rock-salt RbBr (Fm-3m): theory against experiment

Transverse speed of sound
- calculated, optB86b-vdW: 1.45 km/s
- calculated, BLYP: 1.41 km/s
- calculated, vdW-DF-cx: 1.41 km/s
- calculated, PBE: 1.413 km/s
- calculated, revTPSS: 1.4 km/s
- calculated, PBEsol: 1.424 km/s
- calculated, rev-vdW-DF2: 1.46 km/s
- calculated, r2SCAN: 1.46 km/s
- calculated, optB88-vdW: 1.46 km/s
- calculated, PBE+D3: 1.42 km/s
- calculated, r²SCAN+D4: 1.47 km/s
- calculated, rVV10: 1.47 km/s
- calculated, LAK: 1.54 km/s
- calculated, LDA: 1.485 km/s
- measured: 1.382 km/s (NaCl structure, polycrystal, derived from elastic constants and density, VRH average)
- measured: 1.403 km/s (isotropic speed)
- measured: 1.387 km/s (rock salt, single crystal, 295 K, Hill average of single-crystal constants, ultrasonic pulse)
- measured: 1.4 km/s (at 298 K)

Melting point
- calculated, r2SCAN: 863 K
- measured: 693 °C, or 966 K (face-centred cubic)
- measured: 950 K
- measured: 965 K
- measured: 682 °C, or 955 K (cubic)

Pressure slope of the gap
- calculated, r²SCAN+rVV10: 170 meV/GPa
- measured: 179 meV/GPa (NaCl structure, from shift of lowest exciton absorption peak, up to 3 kbar, UV absorption under pressure)